Simulation summary

Within r2SCAN, SmMg2Si2 (space group P4/mmm) is found to have a mass per unit volume of 4.11 g/cm3, an energy above the convex hull of competing phases of 17 meV per atom and a total DOS at the Fermi energy of 0.30 per eV per atom.
Within RPBE, cubic TiCu3Se4 (space group No. 215) (remark: relaxed again to a volume 11% larger than its try's) is found to have an E_ads of OOH (RPBE) of 3.66 eV.
Within r²SCAN+rVV10, the V_Te[0] defect in orthorhombic Cd4Te3Se (space group No. 25) (tellurium chemical potential at its upper limit) is found to have a formation energy of 2.70 eV.
monoclinic PbCs2Te3(1 1 -3) (space group No. 12) was studied in r²SCAN+rVV10 (remark: perhaps lowered by a distortion), where its E_surf equals 0.23 J m⁻².
barytocalcite barium calcium carbonate was studied in r2SCAN, where its compression modulus equals 63 GPa. In experiments on BaCa(CO3)2 (P21/m), the bulk modulus is 57 GPa (barytocalcite, monoclinic, single crystal, 300 K, high-pressure single-crystal and powder XRD).
CaPd2As (space group Pnma) was studied in PBEsol, where its mass per unit volume equals 7.55 g/cm3, its energy above the convex hull of competing phases equals -13 meV per atom and its total DOS at the Fermi energy equals 0.42 per eV per atom.
Within r2SCAN, rhombohedral VBi6O12 (space group No. 148) is found to have a mean atomic volume of 14.7 Å3/atom.
cubic Cu56Si8N (space group No. 216) (spin polarization neglected) was studied in r2SCAN, where its mass per unit volume equals 8.43 g/cm3, its atomisation energy per atom equals 4.00 eV atom⁻¹ and its total DOS at the Fermi energy equals 0.254 per eV per atom.
tetragonal Zr4HfN5(0 0 1) (space group No. 87) was studied in r2SCAN (remark: on (001), C next to Hf, H to N), where its energy of dissociatively adsorbed CH4 with adjacent fragments, using the r²SCAN functional equals 0.87 eV.
Within HSE06, trigonal AlGeO3 (space group No. 162) is found to have a calculated energy gap of 5.13 eV.
Within r²SCAN+rVV10, monoclinic SnSeS (space group No. 14) is found to have a mass per unit volume of 4.38 g/cm3, an energy above the convex hull of competing phases of 99 meV per atom and an atomisation energy per atom of 3.47 eV atom⁻¹.
Within HSE06, Zn2HfO4 (space group P4122) is found to have a calculated energy gap of 4.59 eV.